Simulation summary

antifluorite potassium hexachlororhenate (Fm$\bar{3}$m); vdW-DF-cx (remark: not the ground state; doubtful: it includes the strain energy of another functional's geometry); formation energy from the elements: -1.70 eV atom⁻¹; vs measured: formation enthalpy = -1333 kJ/mol, or -1.535 eV/atom (solution thermochemistry)
orthorhombic RhLaCd$_2$ (Cmcm), +3% [010] uniaxial strain, lateral dimensions fixed; r²SCAN; N(E) within ~0.2 eV of E$_F$: 0.527 states/eV per atom; strain energy: 8.013 meV/atom; uniaxial stress (tension positive): 3.892 GPa
Ca2Pd2Zn (Immm); GGA-PBEsol; lowest zone-center optical phonon frequency (negative if imaginary): 93.93 cm⁻¹
tetragonal AgCo$_4$Ti$_5$ (P4/mmm), +0.5% [110] uniaxial strain; r²SCAN; N(E) within ~0.2 eV of E$_F$: 0.624 states/eV per atom; spin polarisation in the vicinity of the Fermi level: 55.60 %; maximum local spin moment: 1.243 μ_B
trigonal BiCdCsBr$_6$ (P312); PET-OMAD-S (machine-learned potential); lowest zone-center optical phonon frequency (negative if imaginary): 20.94 cm⁻¹
hexagonal close-packed platinum; r²SCAN; average band velocity magnitude at E$_F$: 4.207 10⁵ m/s; ΔE vs. FCC: 57.65 meV/atom
NiAs-type vanadium monosulfide (P6$_3$/mmc), under 7.5 GPa; vdW-DF3-opt1; mean atomic volume: 12.5 Å^3/atom; vs measured: VS (P63/mmc) at ambient pressure: volume = 14.21 Å³/atom (diffraction)
NbPtSe2Te2, sheet; r²SCAN (remark: doubtful); work function φ: 4.44 eV
tetragonal LiRu$_5$Hf$_4$ (P4/mmm), at the lattice parameters of Hf$_4$Ru$_5$Zn; r²SCAN (remark: doubtful: the average over energy may be far from the value at the Fermi level itself, and can even change the other way); N(E) within ~0.2 eV of E$_F$: 0.572 states/eV per atom
cubic Mn$_3$Si (trimanganese silicide) (Pm$\bar{3}$n), under 4 GPa; GGA-PBEsol; a-axis lattice constant: 4.374 angstrom; crystal density: 7.657 g/cc; mean nearest-neighbour (NN) spacing: 2.251 angstrom; minimum first-shell distance around Mn: 2.187 angstrom; maximum first-shell bond length around manganese: 2.678 angstrom; volume change: -1.426 %; vs measured: Mn3Si (cubic, Fm-3m) at ambient pressure: density = 6.6 g/cm³
monoclinic Ni$_3$AgSb$_2$Bi (Cm), +1.5% [001] uniaxial strain, lateral dimensions fixed; r²SCAN; mean nearest-neighbour (NN) spacing: 2.566 angstrom; minimum first-shell distance around Ag: 2.692 angstrom; maximum first-shell bond length around silver: 3.376 angstrom
rhombohedral Ga$_4$In$_3$P$_4$As$_3$ (R3m); HSE; formation energy from the elements: -0.39 eV atom⁻¹